α-Mn<sub>2</sub>O<sub>3</sub> in Pbca, No. 61 by AM05 (remark: in its own antiferromagnetic order) => magnetic moment 0.0 μB/atom
C15 ZrZn<sub>2</sub> by revTPSS => magnetic moment 0.3 μB/atom; vs measured: saturation moment per atom = 0.0567 μB (low temperature)
CeWO<sub>4</sub>Cl in Pc, No. 7 by r²SCAN (remark: in its own antiferromagnetic order) => magnetic moment 0.0 μB/atom
Nb5Ge3 in I4/mcm by LDA => magnetic moment 0.0 μB/atom
Pb<sub>2</sub>MnO<sub>4</sub> in P-42<sub>1</sub>c, No. 114 by B3LYP (remark: in its own antiferromagnetic order) => magnetic moment 0.0 μB/atom
C15 NbCr2 in Fd-3m by GGA-PBE => magnetic moment 0.0 μB/atom
CuV<sub>2</sub>S<sub>4</sub> in Fd-3m, No. 227 by BEEF-vdW => magnetic moment 0.4 μB/atom
alpha-MnAs in P6<sub>3</sub>/mmc, No. 194 by revPBE => magnetic moment 1.6 μB/atom; vs measured: saturation moment per atom = 1.725 μB (hexagonal NiAs-type, 4.2 K)
filled skutterudite CeFe4P12 in Im-3 by r²SCANh => magnetic moment 0.0 μB/atom
BaMn2As2 in I4/mmm by BEEF-vdW (remark: in its own antiferromagnetic order) => magnetic moment 0.0 μB/atom
CrSb2 in Pnnm by r²SCAN+D3 (remark: D3 may have made this false; in its own antiferromagnetic order) => magnetic moment 0.0 μB/atom; vs measured: CrSb2 (I4/mcm): saturation moment per atom = 0.4 μB (saturation moment)
Fe2As in P4/nmm by revPBE (remark: in its own antiferromagnetic order) => magnetic moment 0.0 μB/atom